We ran PBEsol on BaTlO6I in P312 and found that its m_e* is 0.46 m_e.

We ran r²SCAN on FeAlPb in I4mm and found that its E_form is 0.3 eV per atom.

When Nb4W2CoAg in R-3m (on the lattice of Nb4W2CoCu) is calculated with HSE06, the calculated E_gap is 0.0 eV.

When Hf5Sb4 in I4/m is calculated with PET-OMAD-S (machine-learned potential), the E_form is -0.5 eV per atom.

We ran PBEsol on SrMoFeP2 in I-4m2 and found that its mean atomic volume is 18 Å³ per atom.

We ran GFN1-xTB (tight binding) on a 2D sheet of NbMoS4 (+1% biaxial strain in its plane) and found that its calculated E_gap is 0.0 eV.

When calcium ferrite-type CaAl2O4 in Pnma is calculated with EV93, the hole eff. mass (directional harmonic avg.) is 1.429 m_e.

We ran HSE12s on RhAgNiAl5 in P3m1 (at 2 GPa) and found that its density of states within about 0.2 eV of the Fermi energy is 0.191 states/eV per atom.

When Y3PdCd2 in P-3m1 is calculated with PBEsol, the density of states within about 0.2 eV of the Fermi energy is 0.621 states/eV per atom.

We ran HSE06 on Ca2YSe3 in P-3m1 (on the lattice of Ca2YS3) and found that its K_0 is 99 GPa.

When SiP2O6F2 in P-3 is calculated with SevenNet-0+D3(BJ) (machine-learned potential), the minimum optical phonon frequency ω_min at the Γ point (imaginary modes negative) is 138.0 1/cm.

When FePd6Sb in P4/mmm (+3% biaxial strain in the (001) plane, other dimensions held) is calculated with LDA, the net spin moment is 0.6 Bohr magnetons per atom.

When RuNiCu5Al in Pmm2 is calculated with PBEsol, the E_form is 0.0 eV per atom.

We ran PET-MAD-S 1.6 (machine-learned potential) on BeHgSi2N4 in C222 and found that its E_form is 0.3 eV per atom.

When NaLiZnO2 in P3m1 is calculated with vdW-DF (remark: doubtful), the hole eff. mass (directional harmonic avg.) is 1.229 m_e.

We ran r2SCAN+D3(BJ) on beta-tetrathiafulvalene (C6H4S4) (at 1 GPa) and found that its lattice parameter along the a axis is 7.575 Å, its b lattice parameter is 8.191 Å, its lattice constant c is 12.45 Å, its D_calc is 1.837 g/cm^3, its mean nearest-neighbour distance is 1.306 Å and its shortest C nearest-neighbour distance is 1.078 Å. Experiment gives C6H4S4 (P-1) a = 8.31, b = 12.78, c = 7.958 Å (100 K, X-ray diffraction, on the paper's own axes).

When Mn2Co3NiAu2N in Fmm2 (-2.25% biaxial strain in the (001) plane) is calculated with r²SCAN, the lattice parameter along the a axis is 7.225 Å, the b lattice parameter is 7.605 Å, the lattice constant c is 7.878 Å, the D_calc is 11.56 g/cm^3, the mean nearest-neighbour distance is 2.106 Å and the shortest Co nearest-neighbour distance is 1.942 Å.

We ran HISS on SrSn2NiF8 in P2/m and found that its maximum site-projected spin moment is 1.809 μ_B.

When anosovite-type tritantalum pentanitride (-3% uniaxial strain along [001]) is calculated with PBEsol, the hole eff. mass (directional harmonic avg.) is 0.455 m_e, the strain energy E_s is 12.78 meV per atom and the uniaxial stress (tension positive) is -10.78 GPa.

We ran PBEsol on MnCo3Pd in Imm2 (-2.4% biaxial strain in the (010) plane) (remark: doubtful) and found that its lattice parameter along the a axis is 2.466 Å, its b lattice parameter is 3.563 Å, its lattice constant c is 12.52 Å, its D_calc is 10.21 g/cm^3, its mean nearest-neighbour distance is 2.361 Å and its shortest Mn nearest-neighbour distance is 2.335 Å.

We ran HSE06 on ScPbIO6 in P312 and found that its strong optical absorption onset E_onset at 10 μm⁻¹ is 4.072 eV, its reflectivity R(λ = 589 nm) is 11.59 %, its refractive index at 589 nm is 2.033, its Im(ñ) at 589 nm is 0.000, its refractive index at 193 nm is 2.455 and its Im(ñ) at 193 nm is 0.776.

We ran vdW-DF3-opt2 on sulfur(IV) oxide (SO2) in P42/mnm and found that its mean atomic volume is 10 Å³ per atom. When SO2 (Aea2) is measured, the volume is 18.45 Å³/atom (143 K, diffraction).

When BaAg2Pd in Cmcm (-1.6% biaxial strain in the (100) plane) is calculated with PBEsol, the density of states within about 0.2 eV of the Fermi energy is 0.380 states/eV per atom, the strain energy E_s is 2.238 meV per atom and the mean biaxial stress (tension positive) is -0.781 GPa.

We ran MACE-MPA-0 (machine-learned potential) on Hf4Co2Cu in R-3m and found that its E_form is -0.2 eV per atom.

We ran PBEsol on neptunium disilicide (NpSi2) in C2/c (+1.5% biaxial strain in the (001) plane) and found that its density of states within about 0.4 eV of the Fermi energy is 1.870 states/eV per atom, its strain energy E_s is 5.338 meV per atom and its mean biaxial stress (tension positive) is 2.880 GPa.

When Ca2TeCl2 in P-3m1 is calculated with rev-vdW-DF2, the E_form is -2.2 eV per atom.

When Ti2Sn in P63/mmc is calculated with HSE06, the E_form is -0.4 eV per atom.

When Fe3Pd2Ni in Imma (-0.8% biaxial strain in the (001) plane) is calculated with r²SCAN, the mean atomic volume is 13 Å³ per atom.

We ran SevenNet-0+D3(BJ) (machine-learned potential) on magnesium diarsenate (Mg2As2O7) in P-1 and found that its isotropic shear modulus μ (Hill approximation) is 43.79 GPa, its isotropic Young's modulus in the Voigt–Reuss–Hill (VRH) scheme is 113.6 GPa, its largest normal-mode wavenumber at the simulation cell's Brillouin-zone center is 982.0 1/cm, its Poisson's ratio (Voigt–Reuss–Hill average) is 0.297, its longitudinal wave speed c_L in a polycrystal is 6.245 km/s and its speed of sound (shear waves, polycrystal) is 3.357 km/s.

When Ni2PdAgIn2 in Amm2 is calculated with MACE-MPA-0 (machine-learned potential), the E_form is -0.1 eV per atom.

We ran LDA on Sc2PbSb in Cmcm and found that its mean atomic volume is 24 Å³ per atom.

We ran r²SCAN on Mg3P2O8 in Cmce (remark: doubtful) and found that its hole eff. mass (directional harmonic avg.) is 2.700 m_e.